Calculated properties

PBE run on B2 CoAl (space group Pm-3m) finished: C44 = 142.8 GPa, Poisson's ratio ν_H in the Hill approximation = 0.244, v_L (polycrystal) = 7.293 km s⁻¹, v_t (polycrystal) = 4.246 km s⁻¹, Debye temperature (elastic) = 619.5 K [expt.: Debye temperature = 630 K (calorimetric, adiabatic low-temperature calorimetry)]
r2SCAN run on ZrTi2N3 (space group P-3m1) (remark: doubtful: it includes the strain energy of another functional's geometry) finished: formation energy per atom = -1.93 eV atom⁻¹
PBE+D3(BJ) run on InCuH2O2 (space group P-4m2), at 8 GPa finished: electronic DOS in a window of about ±0.2 eV centered on the Fermi energy = 0.086 states/eV per atom
PBE run on rhombohedral lanthanum orthoferrite (remark: doubtful) finished: theoretical VBM–CBM gap = 0.65 eV
r2SCAN+SOC run on B2 AuZn (space group Pm-3m), at 10 GPa finished: electronic DOS in a window of about ±0.2 eV centered on the Fermi energy = 0.218 states/eV per atom, Fermi-surface average of v_F = 15.04 10⁵ m/s
PBE run on Mn5Pt2Pd3 (space group P2/m), +3.6% biaxial strain parallel to (010) finished: longest Pt–X distance (X = first-shell neighbor) = 3.105 Å, relative change in the (010) interplanar spacing = -2.939 %
AM05 run on Hf2Sn3O10 (space group Cmmm) finished: CBM effective mass = 0.32 m_e
PBEsol run on Y2NiAlO6 (space group R-3), -1% biaxial strain parallel to (0001) finished: net magnetic moment μ = 0.10 μ_B/atom
PBEsol run on In2GaAlO6 (space group Cm), -2% uniaxial strain along [010] finished: CBM effective mass = 0.22 m_e
HSE06@PBE run on GST124 (GeSb2Te4), 2D slab finished: theoretical smallest direct gap = 0.872 eV
PBE run on VZr2CN2 (space group P3m1) finished: ρλ along the c-axis = 17.89 10⁻¹⁶ Ω m²
r2SCAN run on TiTaC2 (space group P4/mmm) finished: volumetric mass density = 9.814 g/cm3, average nearest-neighbor distance = 2.201 Å, a = 3.118 Å, cell length c = 4.402 Å, Ti-site bond length averaged over the 6 nearest neighbours = 2.203 Å
revTPSS run on Pb4Sn2Nb2O13 (space group Imm2) finished: orientationally averaged effective hole mass (harmonic average) = 1.133 m_e
r2SCAN run on CsCu2Cl3 (space group Cmcm), +4.5% biaxial strain in (001), no Poisson relaxation finished: total energy per atom referenced to zero strain = 6.785 meV/atom, average in-plane stress (tensile positive) = 0.989 GPa
LDA run on MoV3O8 (space group C2/m), +1.5% biaxial strain parallel to (001) finished: electronic DOS in a window of about ±0.4 eV centered on the Fermi energy = 0.676 states/eV per atom, spin polarization near E_F = 48.72 %, largest atomic spin magnetic moment = 1.272 Bohr magnetons
PBEsol run on indium(III) bromide (InBr3), 2D slab finished: ionisation energy = 7.27 eV
PBEsol run on Ti2Si3C5 (space group P3m1) (remark: doubtful) finished: CBM effective mass = 0.91 m_e
PBE run on Sr6Ru2ZnO12 (space group C2/m) finished: d_min(Zn–first shell) = 2.073 Å, longest Zn–X distance (X = first-shell neighbor) = 2.116 Å
GW (G₀W₀@PBE) run on NaBiZr2O6 (space group P4mm) finished: theoretical VBM–CBM gap = 3.80 eV
GFN1-xTB (tight binding) run on WMoS3Se (space group P3m1), +2% biaxial strain in (0001), no Poisson relaxation finished: theoretical VBM–CBM gap = 0.93 eV
SevenNet-l3i5 (machine-learned potential) run on thorianite (thorium oxide), +2% biaxial strain parallel to (001) finished: total energy per atom referenced to zero strain = 14.24 meV/atom, average in-plane stress (tensile positive) = 7.558 GPa
PET-OMat-S (machine-learned potential) run on cubic strontium hafnate (space group Pm-3m) finished: average volume per atom = 14.2 Å3/atom
r2SCAN+D3(BJ) run on HfPtSSe3 (space group P3m1) finished: theoretical VBM–CBM gap = 0.55 eV
rSCAN run on Nb2Se3Te, 2D slab (remark: doubtful: it includes the strain energy of another functional's geometry) finished: formation energy per atom = -0.86 eV atom⁻¹